crystal & symmetry & system & experimental value & method & result \\
\hline
Zn2SiSe4 & I-42m, #121 & - & - & DFT-HSE06 & calculated lowest direct bandgap 3.32 eV \\
Mg3ZnO4 & Pmn21 & - & - & perturbation theory (r2SCAN) & ion-clamped dielectric constant passed to AMSET 3.1 \\
Fe5Co4 & I4/mmm & (310) surface & - & DFT-r2SCAN & specific surface energy 2.89 J m-2 \\
ScZrAs2 & I4_1/amd, #141 & - & - & DFT-r2SCAN & shear elastic modulus 68 GPa; Young's modulus 169 GPa \\
CaMg30VO32 & P4/mmm, #123 & - & - & r2SCAN+U & density 3.65 g/cm3; signed distance to the hull of all other phases (positive above) 20 meV atom⁻¹ \\
beta-TaON & P21/c & - & - & BSE on r2SCAN & linear dichroism at the N 1s absorption edge 1.31 Mb; energy of the first N K-edge peak below the conduction band minimum (BSE) -1.0 eV \\
MnCo3 & Fm-3m, #225 & - & Co0.75Mn0.25 (alloy, Fm-3m): ordered moment = 0.6 μB (for Co, average moment), saturation moment per atom = 0.5 μB (magnetisation) & DFT-r2SCAN & maximum atomic magnetic moment μ_max 3.36 Bohr magnetons; magnetization 2.30 T; abs((N_↑ − N_↓)/(N_↑ + N_↓)) at E_F 55 %; FM stabilisation energy against the most favourable competing order 200 meV per magnetic atom \\
ilmenite MgSnO3 & - & - & - & DFT-r2SCAN & K_0 160 GPa \\
Zr3AuO & Cmcm & - & - & DFT-r2SCAN & K_0 160 GPa \\
Lu2MnSe4 & Fd-3m & - & - & DFT-r2SCAN & enthalpy of formation -1.76 eV atom⁻¹ \\
PrPtSn & P-62m & - & - & DFT-r2SCAN & r2SCAN-calculated λ × mean-squared phonon energy 26 meV²; ω_log (r2SCAN) 10.0 meV \\
Ga2GeS & I-42d, #122 & temperature: 300, mass of: S, mass: 79.0 & - & Boltzmann equation in r2SCAN+rVV10, with S's mass set to 79 & wave-like tunneling fraction of the lattice thermal conductivity at room temperature from the Boltzmann transport equation in r2SCAN with the mass of one element altered 2.00 %; four-phonon scattering fraction for heat-carrying modes at room temperature from the Boltzmann transport equation with r2SCAN and an altered atomic mass for one element 9.0 %; Λ_50 at room temperature (phonon BTE, r2SCAN, mass of one element changed) 86.3 nm; r2SCAN phonon thermal conductivity in the a direction at room temperature from Boltzmann transport theory with one element's mass artificially altered 10.60 W/m·K; b-axis lattice thermal conductivity at room temperature (BTE, r2SCAN) with the atomic mass of one element changed 10.60 W/m·K; lattice thermal conductivity along the c axis at room temperature (BTE, r2SCAN, one element's mass modified) 10.07 W/m·K \\
Mn2CrI4Br2 & C2/m & - & - & DFT-r2SCAN & frequency of the highest optical mode at q = 0 neglecting LO–TO splitting 232 cm-1; relative contribution of the strongest band to the total infrared intensity 34 %; I_IR of the most intense line 349 km/mol per formula unit; volume-normalized sum of all IR mode intensities 3.41 km/mol per Å³ \\
Cu6MnTaSe8 & F-43m, #216 & - & - & DFT-r2SCAN & mean free path above which phonons carry half of the heat at room temperature (Boltzmann transport, r²SCAN) 130.5 nm; four-phonon contribution to the total scattering rate of heat-carrying phonons at room temperature (BTE, r2SCAN) 16.0 % \\
DyNiGa4 & Cmcm, #63 & - & - & DFT-r2SCAN & K_0 100 GPa \\
In6Se7 & P21/m & - & smallest direct gap = 0.77 eV (300 K, microthermoreflectance), band gap = 0.52 eV (thermal activation of intrinsic conductivity) & DFT-HSE06 & calculated lowest direct bandgap 0.50 eV; calculated E_gap with SO coupling 0.50 eV; density 6.00 g/cm3; signed distance to the hull of all other phases (positive above) 59 meV atom⁻¹ \\